Q: What does MS2 give for monoclinic ZrGeSi₂O₈ (#12) (at a pressure of 6 GPa)?
A: The average volume per atom is 9.2 Å³ per atom.

Task: estimate the rVV10 result for hcp aluminum (under biaxial strain of +0.5% in the (0001) plane).
Answer: average volume per atom 16.6 Å³ per atom
In the lab, unstrained Al (Fm-3m) shows a volume of 16.41 Å³/atom (diffraction).

Q: What does r2SCAN give for cubic Al₂Si₂O₇ (#227) (at a pressure of 6 GPa)?
A: The average volume per atom is 8.1 Å³ per atom.

Q: What does PBEsol give for orthorhombic CoNi₂Si₆ (#71) (under biaxial strain of -1.5% in the (001) plane)?
A: The average volume per atom is 12.5 Å³ per atom.